Computed values

Formula	Symmetry	Case	Functional	Volume [A^3/atom]	experiment
RbNa₂S₃	Amm2	-	PBE	27.7	-
ZrS₂	P4₂/nmc	-	LDA	19.6	-
NbZrCN	P4/mmm	ordered, space group P4/mmm, 33% unlike pairs	r2SCAN+D3(BJ)-ATM	11.7	-
RuW	P4/mmm	-	r2SCAN	14.8	-
Ti₂SrBaO₆	Amm2	uniaxial strain ∥ [001]: -1.5%	PBEsol	12.2	-
MoNb₄N₅	R-3m	under 20 GPa	SevenNet-l3i5 (machine-learned potential)	10.2	-
Sr4Gd3Cu3	P63mc	-	PBE+U	32.8	-
GaAuMo₂	P4/mmm	-	revPBE	16.1	-
Pd₂SrP₂	I4/mmm	-	rev-vdW-DF2	17.9	volume = 17.48 Å³/atom (diffraction)
body-centered cubic Sr	-	-	PBEsol	51.2	Sr (Fm-3m): volume = 56.32 Å³/atom (diffraction)
WAs2	C2/m	-	MACE-MPA-0 (machine-learned potential)	17.4	-
GeSi8C	Imm2	-	PBE	18.4	-